perovskite MgKF₃ (space group No. 221) | DFT-r2SCAN | Bader partial charge averaged over K sites: 0.89 e | Bader partial charge averaged over Mg sites: 1.79 e | Bader partial charge averaged over F sites: -0.89 e
Bi9Si6O26 (space group P1) | DFT-r2SCAN | effective density of states in the valence band at 300 K: 3.5e+20 cm⁻³ | separation of the two highest valence bands in the VBM spin channel: 0.03 eV | energy spacing ΔE between the α- and β-spin valence-band tops: 0.01 eV
hexagonal intermetallic BaAuBi (space group No. 194) | r²SCAN+rVV10 | N(EF) with SOC: 0.04 per eV per atom
tetragonal barium rhodium palladium antimonide (Ba₂Rh₃PdSb₄) (space group No. 115) | DFT-r2SCAN | hyperbolic window width: 0.00 eV | absorptive part ε2 of the interband dielectric function averaged from 800 to 2500 nm: 32
tetragonal intermetallic Mg₇Sn (space group No. 139) | DFT-r2SCAN | electric field gradient Vzz at Sn: 3.55 ×10²¹ V/m² | electric field gradient asymmetry η at the tin nucleus: 0.00
AcCuOS (space group P4/nmm) | DFT-r2SCAN | compression modulus: 85 GPa
KBiP4O12 (space group P21) | DFT-r2SCAN | effective mass of holes in the b direction: 3.2 m₀ | hole effective mass at 10 degrees from the direction perpendicular to the ab plane: 4.2 m₀ | hole effective mass at 10° from the a axis: 15 m₀
monoclinic silver zinc tungsten oxide (AgZn₂WO₆) (space group No. 12) | r²SCAN+SOC | orbital contribution to the Ag magnetic moment with spins oriented along [−0.01 1 0.02]: 0.032 Bohr magnetons | orbital contribution to the Ag magnetic moment with spins oriented along [−0.48 −0.05 1]: 0.034 Bohr magnetons
cubic manganese iron rhodium silicide (MnFeRhSi) (space group No. 216) | DFT-r2SCAN | 450 nm reflectance: 51 % | 550 nm reflectance: 50 % | 633 nm reflectance: 48 % | 650 nm reflectance: 48 %
tetragonal calcium platinum copper phosphide (Ca₂Pt₄CuP₃) (space group No. 115) | DFT-r2SCAN | formation energy per atom: -0.86 eV/atom
CuSbS2 (space group C2/c) | DFT-r2SCAN | compression modulus: 32 GPa; vs observed: CuSbS2 (Pnma): bulk modulus 49 GPa (single crystal, synchrotron single-crystal XRD in neon)
tetragonal intermetallic RuAl₁₄ (space group No. 136) | DFT-r2SCAN | average atomic basin volume of ruthenium from Bader analysis: 31.2 Å^3 | average atomic basin volume of aluminum from Bader analysis: 14.6 Å^3
orthorhombic intermetallic Ca₂Zn₃Ga (space group No. 69) | DFT-r2SCAN | absorption cross section per particle volume (C_abs/V) for a small sphere immersed in water, 400 to 700 nm: 38 μm²/μm³ | absorption cross section per particle volume (C_abs/V) for a small sphere immersed in water, 700 to 1350 nm: 3.3 μm²/μm³
tetragonal lanthanum nickel aluminum nitride (LaNiAlN) (space group No. 129) | DFT-r2SCAN | interband contribution to ε2 at 0.5 eV: 12 | interband contribution to ε2 at 0.75 eV: 17 | interband contribution to ε2 at 1 eV: 13 | interband contribution to ε2 at 1.25 eV: 8.0 | interband contribution to ε2 at 1.5 eV: 6.5 | interband contribution to ε2 at 2 eV: 6.9
orthorhombic intermetallic EuMgPd (space group No. 62) | DFT-r2SCAN | bulk resistivity times mean free path along the axis where the product is largest: 25.7 ×10⁻¹⁶ Ω m² | degree of transport spin polarisation: -16 %
monoclinic actinium scandium indium sulfide (Ac₂ScInS₆) (space group No. 14) | DFT-r2SCAN | average atomic basin volume of scandium from Bader analysis: 10.1 Å^3 | average atomic basin volume of indium from Bader analysis: 14.7 Å^3 | average atomic basin volume of actinium from Bader analysis: 24.2 Å^3 | average atomic basin volume of sulfur from Bader analysis: 28.4 Å^3
tetragonal intermetallic BaY₄Al₅ (space group No. 123) | DFT-r2SCAN | Bader partial charge averaged over Ba sites: 0.97 e | Bader partial charge averaged over Y sites: 1.36 e | Bader partial charge averaged over Al sites: -1.28 e
hexagonal vanadium molybdenum selenide (VMoSe₄) (space group No. 187) | r²SCAN+rVV10 | minimum vanadium–selenium bond distance d_min: 2.49 Å | minimum molybdenum–selenium bond distance d_min: 2.53 Å
C7H5CuN4S (space group P21/c) | r²SCAN+rVV10 | elastic modulus c46: 1.0 GPa
triclinic Fe₂MgSbO₆ (space group No. 1) | r²SCAN+U | 3d orbital population per Fe atom (occupied states): 5.9 | occupied Fe 3d band center relative to the valence band maximum: -5.21 eV | 5s orbital population per Sb atom (occupied states): 0.7 | occupied Sb 5s band center relative to the valence band maximum: -9.80 eV | 5p orbital population per Sb atom (occupied states): 1.0 | occupied Sb 5p band center relative to the valence band maximum: -6.49 eV
rhombohedral magnesium hafnium tantalum nitride (Mg₄HfTa₃N₈) (space group No. 166) | DFT-r2SCAN | theoretical VBM–CBM gap: 0.00 eV
cubic intermetallic ZrCuZn₂ (space group No. 216) | DFT-r2SCAN | unscreened Drude plasma energy: 5.35 eV | first (lowest) plasmon energy: 14.34 eV | interband absorption onset energy: 0.63 eV | plasmonic quality factor −ε1/ε2 at 633 nm: 0.00 | absorptance averaged over the solar spectrum in the opaque limit: 49 % | daylight transmittance of a 10 nm film: 31 %
orthorhombic ScFeO₂Cl₂ (space group No. 25) | r²SCAN+U+rVV10 | 3p orbital population per Cl atom (occupied states): 5.5 | occupied Cl 3p band center relative to the valence band maximum: -1.49 eV
rhombohedral copper palladium selenide (Cu₃Pd₃Se₈) (space group No. 166) | DFT-r2SCAN | Bader partial charge averaged over Cu sites: 0.50 e | Bader partial charge averaged over Pd sites: 0.34 e | Bader partial charge averaged over Se sites: -0.31 e